Pb4O2SCl2 in C2/m | r2SCAN+rVV10 | energy of formation -1.25 eV per atom
Tl$_{3}$YI$_{6}$ in C2 | r2SCAN+rVV10 | electrons per atom (filled shells, Tl 6s) 2.0 | band centre from the valence band top (filled shells, Tl 6s) -4.05 eV | electrons per atom (filled shells, Tl 6p) 1.0 | electrons per atom (filled shells, Y 4d) 1.8 | electrons per atom (filled shells, I 5p) 5.3 | band centre from the valence band top (filled shells, I 5p) -1.69 eV
Cs$_{2}$AgPdO$_{4}$ in Amm2 | r2SCAN meta-GGA | electrons per atom (filled shells, O 2p) 5.0 | band centre from the valence band top (filled shells, O 2p) -2.74 eV
CsCu$_{2}$I$_{3}$ in Cmcm | r2SCAN+rVV10 | electron mass (along a) 0.30 m_e | electron mass (along b) 0.32 m_e | electron mass (along c) 0.39 m_e
SiO2 in R-3 | r2SCAN meta-GGA | shear modulus 13.2 GPa | Young's modulus 28.8 GPa | Poisson ratio 0.09 | density 1.86 g/cm³ | hydrostatic bulk modulus 6.8 GPa | universal anisotropy index 4.8 [measured: SiO2 (amorphous): Young's modulus = 72.4 GPa (fiber), Poisson's ratio = 0.17; SiO2 (amorphous, fused quartz): density = 2200 kg/m³ (298 K); SiO2 (amorphous, vitreous silica): shear modulus = 31.1 GPa (298 K); SiO2 (rutile-type (stishovite), P42/mnm): bulk modulus = 309.9 GPa (300 K, X-ray diffraction in diamond anvil cell)]
Ba$_{2}$SbI in R$\bar{3}$m | r2SCAN+rVV10 shifted to the HSE06 gap | calculated onset above band gap 0.08 eV | onset of direct absorption at 10 per μm 2.15 eV | direct absorption at 589 nm 9.6 per μm | efficiency of an ideal solar cell 0.5 μm thick by direct absorption 28.3 %
LaNi$_{2}$Ge in Pmma | r2SCAN meta-GGA | permittivity at 633 nm (ε1) -1.5 | permittivity at 633 nm (ε2) 15
Cs$_{4}$CeY$_{3}$S$_{8}$ in R$\bar{3}$m | r2SCAN+rVV10 | energy of formation -2.16 eV per atom